First-principles data

vdW-DF2 run on Rh2ZnIn2 in No. 127, (100) surface, 13.0-Å-thick slab finished: DOS near E_F (about ±0.2 eV) = 0.488 states/eV per atom
mBEEF run on ScCoPdAl in No. 216, (110) surface, 6.5-Å-thick slab (remark: doubtful: it includes the strain energy of another functional's geometry) finished: surface energy per unit area = 1.65 J/m^2
r2SCAN+rVV10 run on Rb2AgCl7 in No. 12, (010) surface, 10.3-Å-thick slab finished: surface energy per unit area = 0.23 J/m^2
MACE-MPA-0 (machine-learned potential) run on V3Se2S2 in No. 8 finished: average volume per atom = 16.8 Å^3/atom
r2SCAN+D4 run on AcZn2PN4 in No. 121, neutral V_Zn, simulation box of 32 atoms (remark: doubtful: the moment doesn't fit the electron count, so bands are partly filled on this k-mesh) finished: total spin moment m_s of the cell = 0.882 μB, max. atomic spin moment m_s = 0.051 μB
DFT-r2SCAN run on SrInB2O6 in R-3, neutral B vacancy, 40-atom cell, from the pure elements finished: formation energy = 6.51 eV
DFT-r2SCAN run on vanadium (V) in No. 229, Y_V, 1 out of 32 finished: DOS near E_F (about ±0.4 eV) = 1.530 states/eV per atom
PBE0 run on Cu3AgSn2S4Se2 in No. 1 (remark: doubtful: it includes the strain energy of another functional's geometry) finished: ΔH_mix relative to Ag2SnS2Se (Cmc21) and Cu2SnS2Se (Cmc21) = 4.883 meV atom⁻¹
HSE12s run on BaAg2CuF8 in No. 82 finished: max. atomic spin moment m_s = 0.865 μB
DFT-PBEsol run on Y2Rh2Zn in No. 15, (100) surface, 14.3-Å-thick slab finished: calculated energy gap = 0.00 eV
SevenNet-l3i5 (machine-learned potential) run on HfCrSi in No. 62 finished: E_form = -0.62 eV atom⁻¹
DFT-r2SCAN run on TaMo6 in R-3m, (10-11) surface, 7.6 Å film finished: calculated energy gap = 0.00 eV
DFT-HSE06 run on ScNi6Ge4 in P-6m2, Si substituting for Ge (9-fold site), 1 in 12 finished: DOS near E_F (about ±0.4 eV) = 0.364 states/eV per atom
optB88-vdW run on WMo4S5Se5 in No. 8, ultrathin sheet, 2 monolayers (remark: doubtful) finished: CBM depth below vacuum = 4.39 eV
DFT-HSE06 run on K2LaYO4 in No. 10 finished: calculated largest E_g near the Fermi energy = 5.076 eV, calculated energy separation between the highest filled and lowest empty states = 5.076 eV
DFT-HSE06 run on In2Al3P5 in Cm finished: calculated largest E_g near the Fermi energy = 2.227 eV, calculated energy separation between the highest filled and lowest empty states = 2.227 eV
PBEsol+DMFT run on TiAl8 in No. 139, (001) surface, 3.9-Å-thick slab finished: calculated energy gap = 0.00 eV
DFT (LDA) run on IrGaGe2 in No. 63 (remark: doubtful: it includes the strain energy of another functional's geometry) finished: E_form = -0.25 eV atom⁻¹
MACE-MPA-0 (machine-learned potential) run on HfRh2Ag in No. 123, neutral V_Ag, 32-atom cell, chemical potentials of the pure elements finished: formation energy = 1.66 eV
DFT-PBEsol run on ZrTi3Nb3 in No. 11 finished: average volume per atom = 17.7 Å^3/atom
DFT-PBEsol run on ScTiAl6 in No. 123, neutral Al_Sc, 32-atom cell, chemical potentials of the pure elements finished: formation energy = 2.53 eV
DFT-PBEsol run on Y3InN2 in No. 194, neutral Y_i, 36-atom cell, chemical potentials of the pure elements finished: formation energy = 1.15 eV
DFT-PBEsol run on RbPb2Br5 in No. 140, neutral F_i, simulation box of 32 atoms finished: calculated largest E_g near the Fermi energy = 2.702 eV, calculated energy separation between the highest filled and lowest empty states = 0.000 eV; vs measured: undoped RbPb2Br5 (I4/mcm): optical gap 3.47 eV (polarized optical absorption edge)
DFT-r2SCAN run on Ti5In2Sb in No. 139, neutral V_Sb, 32-atom cell, chemical potentials of the pure elements finished: formation energy = 5.19 eV
MVS run on TiTaAlN in No. 187 finished: DOS near E_F (about ±0.4 eV) = 0.409 states/eV per atom
DFT (LDA) run on H3OBr, ultrathin sheet (remark: doubtful) finished: ionisation energy = 7.78 eV
DFT-HSE06 run on Co8Ni3 in No. 12 (remark: doubtful: it includes the strain energy of another functional's geometry) finished: E_form = -0.13 eV atom⁻¹
DFT-PBEsol run on Ba2SrS3 in Immm, (001) surface, 13.2 Å film finished: calculated energy gap = 1.94 eV
rMS-RPBEl run on LaTlSSe in No. 160, (11-20) surface, 8.6-Å-thick slab (remark: doubtful: it includes the strain energy of another functional's geometry) finished: surface energy per unit area = 0.43 J/m^2
optPBE-vdW run on Al2BAs3 in No. 44, (010) surface, 11.4-Å-thick slab finished: ionisation energy = 4.79 eV
BEEF-vdW run on ScPd4CuGa2 in No. 123 finished: DOS near E_F (about ±0.4 eV) = 0.503 states/eV per atom
DFT-r2SCAN run on RbKScSbTe4 in No. 10 (remark: doubtful) finished: direction-averaged hole mass m_h (harmonic mean) = 0.534 m_e